Task: estimate the PBEsol result for Mg4GeSiO8 (space group P3m1) (ε_[0001] = -0.8%, uniaxial).
Answer: atomic volume 10.7 Å³/atom

Q: What does PBE give for InTi (space group Pm-3m)?
A: The ρ_calc is 6.958 g/cm^3, the mean distance to the closest neighbouring atom is 2.933 Å, the cell length a is 3.386 Å and the closest interatomic contact involving indium is 2.933 Å.

Task: estimate the PET-OMAD-S (machine-learned potential) result for Ag2AuIrLu4 (space group R-3m).
Answer: heat of formation -0.65 eV atom⁻¹

Q: What does r2SCAN+D4 give for GaIn2Te2Se (space group Immm)?
A: The density of states within about 0.2 eV of the Fermi energy is 0.344 states/eV per atom.

Q: What does GW (G₀W₀@PBE) give for ordered Ga0.75Al0.25N (space group Pm)?
A: The calculated minimum direct band gap is 3.666 eV.
Measurements on Ga0.75Al0.25N (alloy, P63mc) find a band gap of 3.95 eV (film, 106 nm, 300 K, spectroscopic ellipsometry).

Q: What does SevenNet-l3i5 (machine-learned potential) give for CoMn3 (space group Cmmm)?
A: The heat of formation is 0.02 eV atom⁻¹.

Q: What does LDA give for ordered W0.5Mo0.5N (space group P-3m1) (+3% biaxial strain parallel to (0001))?
A: The density of states within about 0.2 eV of the Fermi energy is 0.460 states/eV per atom and the average Fermi velocity is 6.837 10⁵ m/s.

Task: estimate the PBEsol result for CuBaF4 (space group Cmc2_1).
Answer: distance from Cu to its farthest first-shell neighbor 2.159 Å

Task: estimate the PBEsol result for In3CuAu2 (space group P-3m1).
Answer: density of states within about 0.4 eV of the Fermi energy 0.417 states/eV per atom

Task: estimate the PBEsol result for GaInCu2O4 (space group P-3m1) ([1-100], [0001] shear strain component = +2.25%).
Answer: mean distance to the closest neighbouring atom 1.899 Å, minimum first-shell coordination distance d_min of Ga 2.046 Å and distance from Ga to its farthest first-shell neighbor 2.049 Å

Q: What does LDA give for Bi3SbS6 (space group R3m)?
A: The Voigt–Reuss–Hill shear modulus is 30.32 GPa, the E_Hill is 75.08 GPa, the elastic stiffness c11 is 109.9 GPa, the elastic stiffness c12 is 31.72 GPa and the elastic stiffness c13 is 29.32 GPa.

Q: What does PET-OMat-S (machine-learned potential) give for an atomically thin sheet of VSSe (strained +1% along both in-plane axes)?
A: The lowest optical phonon frequency at Γ (imaginary shown as negative) is 152.5 cm^-1.

Q: What does MACE-MPA-0+D3(BJ) (machine-learned potential) give for Al2GaInO6 (space group R3)?
A: The bulk elastic modulus is 207 GPa.

Q: What does SevenNet-0 (machine-learned potential) give for TiCd2GeO6 (space group R3) (+1% biaxial strain parallel to (0001))?
A: The energy relative to the unstrained structure is 2.293 meV/atom and the direction-averaged in-plane stress σip (positive for tension) is 3.025 GPa.

Q: What does PBE give for TiHfSr2O6 (space group Amm2) (ε_[010] = -1%, uniaxial)?
A: The distance from O to its farthest first-shell neighbor is 2.087 Å and the average Poisson strain is 0.245 %.

Q: What does rigid-ion Morse (force field) give for Mn2ZrTiO6 (space group R3) (+3.6% biaxial strain in the (0001) plane) (remark: not the ground state)?
A: The energy relative to the unstrained structure is 25.05 meV/atom and the direction-averaged in-plane stress σip (positive for tension) is 9.098 GPa.

Q: What does PBEsol give for PtCo6Fe (space group P4/mmm) (-1.5% biaxial strain parallel to (110))?
A: The cell length a is 3.555 Å, the c-axis length is 7.002 Å, the ρ_calc is 11.35 g/cm^3, the mean distance to the closest neighbouring atom is 2.459 Å, the minimum first-shell coordination distance d_min of Pt is 2.480 Å and the distance from Pt to its farthest first-shell neighbor is 2.547 Å.

Task: estimate the HSE06 result for Cd4SSe2Te (space group Pmm2) ([010] axis strained by +2%, remaining dimensions unchanged).
Answer: calculated band gap 1.07 eV

Q: What does PW91 give for PdNi (space group R-3m)?
A: The density of states within about 0.2 eV of the Fermi energy is 1.566 states/eV per atom, the average Fermi velocity is 2.550 10⁵ m/s, the near-EF spin polarization is -71.13 % and the maximum local spin moment is 0.808 μ_B.

Q: What does r2SCAN give for AlFeLa2O6 (space group P4/mmm)?
A: The density of states within about 0.2 eV of the Fermi energy is 0.232 states/eV per atom and the near-EF spin polarization is -52.60 %.

Task: estimate the HSE06@PBE result for an atomically thin sheet of ordered In0.5Ga0.5S (strained +1.5% along both in-plane axes) (remark: doubtful).
Answer: ionization potential 6.95 eV

Task: estimate the PBE result for 211 MAX phase AlV2C (ε_[0001] = +3%, uniaxial).
Answer: density of states within about 0.2 eV of the Fermi energy 0.570 states/eV per atom

Q: What does MACE-MPA-0 (machine-learned potential) give for Al2CuPt2 (space group P3m1)?
A: The atomic volume is 16.1 Å³/atom.

Q: What does PBEsol give for PbCaHfSnO6 (space group F-43m)?
A: The cell length a is 8.132 Å, the ρ_calc is 7.911 g/cm^3 and the mean distance to the closest neighbouring atom is 2.200 Å.